Calculated properties

Formula & Symmetry & System & Method & Calculated band-gap energy [eV] & measured \\
\hline
cubic Cs$_2$SnBr$_6$ & - & - & PBEsol & 1.3 & - \\
alpha-BeBr$_2$ & - & - & rev-vdW-DF2 & 5.1 & - \\
1T-CrTe$_2$ & P-3m1 & 2D form, 2L & PBEsol & 0.0 & - \\
PdPtBr$_2$Cl$_2$ & - & 2D form & PBEsol & 1.3 & - \\
tetragonal ZrAl$_3$ & - & (100) slab, film 6.0 angstroms in thickness & r2SCAN+D3(BJ) & 0.0 & bulk ZrAl3 (tetragonal, I4/mmm): band gap 0 eV (a metal, no gap) \\
YPt$_2$Si$_2$ & P4/nmm & (100) slab, film 8.4 angstroms in thickness & PBE & 0.0 & bulk YPt2Si2 (P4/nmm): band gap 0 eV (a metal, no gap) \\
Ag1 Cl1 Li3 P1 & R3m & (11-20) facet, 7.1 Å film & PBEsol & 1.8 & - \\
rhombohedral Bi2Se3 & R-3m & sheet, 2 layers & LDA & 0.4 & Bi2Se3 (tetradymite-type layered, R-3m): optical gap 0.58 eV (few layers, film, 4 layers, optical absorption) \\